DFT results

| Formula | Space group | System | Functional | Remark | Work function Φ [eV] | measured |
|---|---|---|---|---|---|---|
| IrCo3 | Cmc2_1 | (110) surface, film 13.1 angstroms in thickness | PBE | - | 4.8 | - |
| TiMoN | I4_1md | (110) surface, film 4.4 angstroms in thickness | PBE | - | 3.6 | - |
| AgAl3 | P2/c | (001) surface, film 12.1 angstroms in thickness | LDA | - | 4.3 | - |
| FeB-type TiSi | Pnma | (100) surface, 6.5 Å film | rVV10 | - | 3.2 | - |
| Cu3Au-type LiAu3 | - | (111) surface, film 4.6 angstroms in thickness | PBEsol | - | 4.9 | - |
| TaWSi4 | C2/m | (100) surface, film 16.0 angstroms in thickness | r2SCAN | - | 4.3 | - |
| Hf2Te3S3 | - | 2D sheet | r2SCAN | doubtful | 4.9 | - |
| BiSb3Se3Te3 | - | neutral Se-on-Sb antisite (next to 3 Se) in a sheet, supercell size: 20 atoms | PBE | doubtful | 5.2 | - |
| Hf2CoNi3Si4 | Cm | (010) surface, film 3.7 angstroms in thickness | r2SCAN | doubtful: the cells may differ in a second way, such as a distortion that only some of them made, so their differences needn't come from the stated change | 4.5 | - |
| TiTaSiGe | Pmmn | (100) surface, film 5.4 angstroms in thickness | PBEsol | - | 4.2 | - |
| B2 nickel monoaluminide | Pm-3m | (110) surface, film 12.3 angstroms in thickness | PW91 | - | 4.8 | work function = 4.81 eV (CsCl structure (B2), (110) face, photoemission low-energy cutoff) |
| TiAgAl2 | P4/mmm | (110) surface, film 8.1 angstroms in thickness | PBE | - | 4.3 | - |
| IrO2 | P42/mnm | (001) surface, 4.7 Å film | PBE | - | 4.7 | - |
| NiMoP2 | P63/mmc | (10-10) surface, 14.5 Å film | PBE | - | 4.9 | - |
| NiFe | - | slab model of the (001) surface, film thickness ca. 9 Å, Miller–Bravais indices {10-10} in the hexagonal parent, Ru substitution at the outermost Fe positions | PBEsol | - | 5.0 | - |
| MnFe2Ni3 | P2/m | (001) surface, film 6.1 angstroms in thickness | PBEsol | - | 5.0 | - |